Calculated properties

Formula; Space group; System; Method; Remark; Result; lab value
Mn5Hg2S6Se; #44; -; r2SCAN; not the ground state; maximum spin magnetic moment on a single atom 4.487 μ_B; -
TiVGe; #189; -; mBEEF; -; V/N 15.2 Å³/atom; -
Be2SeTe; I-42d; -; MACE-MPA-0+D3(BJ) (machine-learned potential); without LO-TO splitting; maximum zone-center phonon frequency (no LO-TO splitting) 574 cm^-1; -
Al2Ga2P2NSb; #25; -; HSE06; -; computed energy band gap 0.00 eV; -
CoCu2; P-62m; on the lattice of CoAl2; r²SCAN+rVV10; -; "electronic density of states near the Fermi level (within about 0.2 eV) 1.022 states/eV per atom; spin polarisation near the Fermi level -71.58 %; maximum spin magnetic moment on a single atom 1.975 μ_B"; -
Sr2Ca2Bi2S; #139; -3% axial strain in the [001] direction; MN12-SX; -; computed energy band gap 1.37 eV; -
PdIn2; #123; -; AM05; -; formation enthalpy -0.36 eV per atom; -
SrMgPt2Al; I-4m2; -; HSE06; -; bulk modulus K 86 GPa; -
InGaAl4N6; #8; -; r2SCAN; -; "softest optical mode frequency at q = 0 (negative if unstable) 116.2 cm^-1; ⟨ε_∞⟩ 4.812; long-wavelength refractive index n_∞ averaged over polarisation directions 2.194"; -
Sn7C; #6; -; OFR2; -; computed energy band gap 0.00 eV; -
Mg3ZnSTe3; #160; -; r²SCAN+D3(BJ)-ATM; -; computed direct gap E_g,dir 2.157 eV; -
In3GaPSb3; #160; P = 2 GPa; PBEsol; -; softest optical mode frequency at q = 0 (negative if unstable) 25.14 cm^-1; -
Ca3SeC3; #187; (0001)-plane biaxial strain: +1%; GLLB-SC; -; computed energy band gap 2.68 eV; -
TaSeS; #10; -; rVV10; -; electronic density of states near the Fermi level (within about 0.4 eV) 0.487 states/eV per atom; -
LuWF6; #225; -; vdW-DF-cx; without LO-TO splitting; maximum zone-center phonon frequency (no LO-TO splitting) 625 cm^-1; -
TiPtNiZn; #119; -1.5% axial strain in the [100] direction; MGGAC; -; mean Fermi velocity ⟨v_F⟩ 1.679 10⁵ m/s; -
B3AlP3As; Amm2; -; PBEsol; without LO-TO splitting; maximum zone-center phonon frequency (no LO-TO splitting) 692 cm^-1; -
ZrNb2Mo; #65; -; PBEsol; doubtful: the k-mesh, or the interpolation on it, may be too coarse; "a-axis lattice constant 4.560 Å; cell length b 4.561 Å"; -
HfPdAgCd; #216; -; PBEsol+SOC; -; V/N 17.5 Å³/atom; -
In2ZrF6; #12; -2% axial strain in the [100] direction; PBEsol; without LO-TO splitting; maximum zone-center phonon frequency (no LO-TO splitting) 569 cm^-1; -
Ag2AsGaO4; #164; -; WC; -; orientationally averaged effective hole mass (harmonic average) 2.551 m_0; -
CrAl; #221; -; BEEF-vdW; not the ground state; magnetic moment 1.34 μB/atom; -
InGaAl2As2Sb2; #3; -; PBEsol; -; formation enthalpy -0.19 eV per atom; -
HgGaS2; #140; -; HSE06; -; computed energy band gap 0.00 eV; -
AgInGeS4; #82; -; r2SCAN; -; bulk modulus K 34 GPa; -
rock-salt ZrC; #225; -; PET-OMat-S (machine-learned potential); -; V/N 13.1 Å³/atom; volume 12.98 Å³/atom (298 K, diffraction)
TiNbAu; #129; -; r²SCAN+SOC; -; computed energy band gap 0.00 eV; -
MgHfZnGa; #47; -; r2SCAN; -; V/N 17.3 Å³/atom; -
CoGe; #191; -; PBEsol; -; V/N 13.4 Å³/atom; -
AgBSnO4; #82; -; MACE-MPA-0 (machine-learned potential); -; formation enthalpy -1.58 eV per atom; -
GaAl2B2N5; Cm; -; r2SCAN; -; static relative permittivity 11.0; -
Mg2CdZnS4; #38; -; HLE16; -; computed energy band gap 3.69 eV; -